First-principles data

Calculations on LaLuSe3 [C2/m] with HSE06@PBE yield a calculated band gap of 1.77 eV.
With PBEsol, we obtain for normal spinel magnesium orthotitanate a density of 3.626 g/cm³, a mean distance to the nearest neighbour of 1.908 Å, a lattice constant a of 8.377 Å and a mean distance from the Ti site to its 4 nearest neighbours of 1.839 Å. Experimentally, Mg2TiO4 (Fd-3m) has a density of 3.52 g/cm³ (293 K) and a = 8.446 Å (cubic inverse spinel, powder, 300 K, synchrotron X-ray diffraction).